According to vdW-DF-cx, Rb2Sn2O3 (R-3m) has a volume of 23 Å³ per atom. Experimentally, Rb2Sn2O3 (R-3m) has a volume of 23.07 Å³/atom (diffraction).
According to DFT-PBEsol, LaPdGe (I41md) has a density of 7.85 g/cm³ and a states at Fermi level of 0.59 per eV per atom.
At the r²SCAN+rVV10 level, Cl$_{5}$InK$_{4}$ (I4/m) shows a volume of 31 Å³ per atom.
According to r²SCAN (Freysoldt), 55%-Al AlGaN with Si doping of 10^19.5/cm³ at a growth temperature of 1050 °C and a relative chemical potential Δμ(N) of −0.5 eV has a log10 of the free electrons per cm³ of 18.56, a log10 of the cation vacancies per cm³, bound ones included of 18.97 and a supersaturation of the donor of 0.464 eV.
At the DFT-PBE level, PdPtSr$_{2}$ (Fm-3m) shows a net moment of 0.0 μB per atom.
At the DFT-r2SCAN level, CaNi$_{4}$Y (F-43m) shows an energy of formation of -0.2 eV per atom.
According to DFT-r2SCAN, Cu$_{12}$La$_{7}$O$_{36}$Sr$_{5}$ (C2) has a volume of 11 Å³ per atom.
At the PBEsol level, GaSb: GaSb with 2 Si added, and 1 Ga and 2 Sb removed, in charge state −2, structure c35194 shows an energy from the start of -0.30 eV.
According to r²SCAN+rVV10, V2CS2 (P-3m1) has an energy of formation of -0.9 eV per atom.
At the DD-r²SCANH with spin-orbit coupling level, sodium stannite (C2/m) shows an excess of the least direct gap over the band gap by DD-r2SCANH of 0.55 eV.
At the PBEsol level, Si: silicon with 2 O and 1 H added, in charge state −1, structure 1cad30 shows an energy from the start of -0.06 eV.
At the DFT-PBE level, the (10-10) LaOs$_{4}$Zr surface (P6$_{3}$mc) shows a surface energy of 1.8 J/m².